{"compound": "In2TiO5", "space_group": "Cmcm", "method": "PET-OMat-S (machine-learned potential)", "remark": "without LO-TO splitting", "highest phonon wavenumber at q = 0 (without LO–TO splitting) [cm⁻¹]": 763}
{"compound": "copper tantalum niobium oxide Cu4Ta3NbO12", "space_group": "C2, no. 5", "method": "r²SCAN+D3(BJ)", "remark": "doubtful", "electron effective mass m* [m0]": 2.08}
{"compound": "MgCN2", "space_group": "P63/mmc", "method": "PET-OMAD-S (machine-learned potential)", "average volume per atom [Å3/atom]": 10.8}
{"compound": "Zr2Ru3GeSi3", "space_group": "Amm2, no. 38", "method": "MACE-MPA-0 (machine-learned potential)", "G_Hill [GPa]": 59.97, "Hill Young's modulus E_H [GPa]": 162.1, "Poisson's ratio (Hill)": 0.351, "polycrystalline longitudinal sound velocity [km/s]": 5.890, "polycrystalline transverse sound velocity [km/s]": 2.819, "Debye temperature derived from elastic moduli [K]": 376.8}
{"compound": "Cs2MgC2O6", "space_group": "R-3m, no. 166", "method": "DFT-HSE06", "calculated band gap [eV]": 5.53}
{"compound": "aluminium monoxycarbide", "space_group": "I-42d, no. 122", "method": "RPA@r²SCAN", "E_form [eV atom⁻¹]": -1.50}
{"compound": "La2SbTe", "space_group": "P4/mmm", "method": "HISS+SOC", "calculated band gap [eV]": 0.00}
{"compound": "nickelous oxide", "space_group": "R-3m, no. 166", "method": "mBEEF", "total magnetic moment per atom [μ_B/atom]": 0.00}
{"compound": "magnesium zinc oxide MgZnO2", "space_group": "P4/mmm, no. 123", "method": "r²SCANh", "calculated min. direct gap [eV]": 4.559, "experimental value": "MgZnO2 (alloy, P63mc): band gap 4.5 eV (film)"}
{"compound": "Ta2GeC", "space_group": "R3m, no. 160", "method": "mBEEF", "average volume per atom [Å3/atom]": 13.7}
{"compound": "iron germanide Fe3Ge", "space_group": "Pm-3m, no. 221", "system": "biaxial ε_∥ = -0.8%, (001) plane", "method": "DFT-HSE06", "average volume per atom [Å3/atom]": 12.8, "experimental value": "unstrained Fe3Ge (P63/mmc): volume 12.21 Å³/atom (diffraction)"}
{"compound": "Rb2SiGeH6", "space_group": "Pm, no. 6", "method": "AFQMC", "cohesive energy (E_coh) [eV atom⁻¹]": 2.629}
{"compound": "Ta4Al2CN", "space_group": "P-3m1, no. 164", "method": "DFT-PBEsol", "mean density of states in a window of roughly ±0.2 eV centred on E_F [states/eV per atom]": 0.273, "G_Hill [GPa]": 124.6, "Hill Young's modulus E_H [GPa]": 313.1, "c11 [GPa]": 353.8, "c12 [GPa]": 142.7, "c13 [GPa]": 144.3}
{"compound": "CaMgSi2Al", "space_group": "I-4m2", "system": "on the lattice of CaMgGa2Al", "method": "DFT-HSE06", "calculated band gap [eV]": 0.00}
{"compound": "InCdBiBr4Cl2", "space_group": "C2, no. 5", "method": "rev-vdW-DF2", "remark": "doubtful: it includes the strain energy of another functional's geometry", "mixing enthalpy with respect to P312 InCdBiCl6 and P312 InCdBiBr6 [meV per atom]": 0.336}
{"compound": "Sc2ZrZnCu2Al3", "space_group": "Amm2, no. 38", "method": "DFT-r2SCAN", "λ": 0.668, "electron mean free path (EMFP) at room temperature [nm]": 3.336}